Calculated properties

Be₂PbGeP₄ (I-4, no. 82) by r2SCAN -> V/N 19.2 Å³ per atom
(10-11)-oriented Chevrel-phase LaMo₆Se₈ surface, slab: large by r2SCAN -> r²SCAN adsorption energy of OH -1.142 eV
La24In7BO48 (Cm), (11-1) surface by r2SCAN -> surface energy 1.00 J/m2
MgBeSe₂ (magnesium beryllium selenide) (I-42d, no. 122), Sb_Se defect by the study of a defect (r2SCAN, against HSE06's band edges) -> defect formation energy (DFE) with E_F at the center of the band gap, under defect-favoring growth conditions 1.60 eV
Gd-Ni-Ga compound GdNiGa₂ (Cmmm, no. 65), (131) slab by r2SCAN -> NH₃ adsorption energy ΔE_ads in the molecular state from r2SCAN -1.05 eV
cristobalite-type boron arsenate by r2SCAN+rVV10 -> V/N 11.2 Å³ per atom [lab value: volume 11.26 Å³/atom (diffraction)]
Sc₃ZnO (scandium zinc oxide) (Pm-3m, no. 221) by r2SCAN -> shear modulus μ 83 GPa, modulus of elasticity 199 GPa
K₂Sr(SeO₄)₂ (R-3m, no. 166) by r2SCAN+rVV10 -> crystallographic density D_x 3.91 g cm⁻³, decomposition energy ΔE_d (compound minus competing phases) -20 meV atom⁻¹, crystal binding energy relative to isolated atoms 4.22 eV per atom
ordered AlSb₀.₇₅As₀.₂₅ (I-42m, no. 121) by HSE06 -> calculated smallest valence-to-conduction band separation at the same k-point 1.67 eV, calculated E_gap with SO coupling 1.47 eV
ordered In₀.₇₅Ga₀.₂₅P (P-43m, no. 215) by r2SCAN -> formation energy from the elements -0.40 eV per atom
PbCd15Se16 (Im-3m) by B3LYP -> formation energy from the elements -0.58 eV per atom
Sr₂₃PbHf₄O₃₂ (strontium lead hafnium oxide) (Cmmm, no. 65), (110) slab by r2SCAN -> surface energy 0.62 J/m2
ZrTa2C3 (C2/m), neutral C vacancy, C-rich by r2SCAN -> defect formation energy 0.84 eV
(10-13)-oriented zinc telluride surface (P6₄22, no. 181) by r2SCAN+rVV10 -> surface energy 0.47 J/m2 [lab value: ZnTe (F-43m): surface energy 0.56 J/m² ((110) face, fracture energy, fracture experiments)]
Cu₁₆Cd₈ZrSn₇Te₃₂ (I-42m, no. 121) by r2SCAN+rVV10 -> calculated bandgap energy 0.26 eV
BaAl₂Si₂ (barium aluminum silicide) (Pnma, no. 62) by r2SCAN -> calculated bandgap energy 0.00 eV
YBi₃O₆ (yttrium bismuth oxide) (R-3, no. 148) by HSE06 -> calculated smallest valence-to-conduction band separation at the same k-point 3.62 eV
Yb-Au compound YbAu₃ (Pmmn, no. 59), (100) slab by r2SCAN+rVV10 -> work function Φ 4.00 eV
CsKSnS₃ (cesium potassium tin sulfide) (C2/m, no. 12) by r2SCAN -> magnetization M 0.00 μB/atom
calcium diazide (Fddd, no. 70) by HSE06 -> calculated bandgap energy 4.77 eV
Ru-Zn compound Ru₆₃Zn (Fmm2, no. 42) by r2SCAN -> V/N 13.5 Å³ per atom
chalcopyrite CuGaTe2 (I-42d) by HSE06 -> V/N 27.6 Å³ per atom
ordered BiSI₀.₅Cl₀.₅ (Pmm2, no. 25) by r2SCAN+D4 -> magnetization M 0.00 μB/atom
LiNbO3-type lead nickelate by r2SCAN -> elongation of the equilibrium crystal habit 1, equilibrium crystal shape (ECS) flatness 1.15, fraction of the Wulff shape covered by the predominant {hkl} family 31 %, weighted surface energy of the Wulff shape 1.005 J/m2, 5 nm particle formation energy -0.984 eV per atom, Wulff shape sphericity Ψ 0.95